Simulation summary

At the r2SCAN level, CaLaCu3 (space group Cmcm) shows an incompressibility of 52 GPa.
According to r2SCAN, TiPd3In (space group C2/c) has a volume per atom of 15.9 Å3/atom.
According to r2SCAN, Cs2K4Zn2O5 (space group P4_2/mnm) has an E_form of -1.43 eV/atom.
According to HSEsol, Ag16BiGa7Al8Se32 (space group I-4) has a calculated Eg^SOC of 1.36 eV, a density of 5.48 g/cm3 and a formation energy with respect to competing phases of 15 meV atom⁻¹.
At the r2SCAN level, Zr8Ge7MoO32 (space group I-4) shows a density of 6.04 g/cm3, a formation energy with respect to competing phases of 22 meV atom⁻¹ and a cohesive energy of the solid of 6.32 eV/atom.
According to RPBE, the (001) surface plane of HfTa5Nb6 (space group Immm) has a DFT (RPBE) adsorption energy for H* of -0.87 eV, a DFT-RPBE OH adsorption energy of -1.701 eV and an energy of adsorption of H minus that of OH using the Hammer–Hansen–Nørskov revised PBE (RPBE) functional of 0.83 eV.
According to r2SCAN, Mg2Rh3Sb (space group P-3m1) has an elastic shear modulus of 75 GPa and a modulus of elasticity of 194 GPa.
At the r²SCAN+rVV10 level, PbZnO3 (space group R-3) shows an incompressibility of 155 GPa.
According to r²SCAN+rVV10, Ca2CdTe3 (space group Cc) has an incompressibility of 31 GPa.
At the r²SCAN+U level, Li2Mn3F8 (space group P-1) shows a total magnetic moment per atom of 0.38 μ_B/atom.
At the r2SCAN level, Sr2Mg16In (space group R3m) shows a volume per atom of 25.6 Å3/atom.
At the HSE06 level, Ca5Al6O14 (space group Cmc21) shows a volume per atom of 12.8 Å3/atom. Experiment gives it a volume of 12.70 Å³/atom (diffraction).
At the r2SCAN level, the (100) surface plane of LaIn4 (space group Imma) shows a WF of 3.69 eV.
At the PBEsol level, W2CuAl5 (space group P4/mmm) shows an elastic shear modulus of 111 GPa and a modulus of elasticity of 272 GPa.
According to r2SCAN, Ni7GeAs2 (space group Pnma) has a volume per atom of 12.2 Å3/atom.
At the r2SCAN level, the (51-1) surface of Pd8Au3 (space group C2/m) shows a surface energy σ of 1.37 J/m2.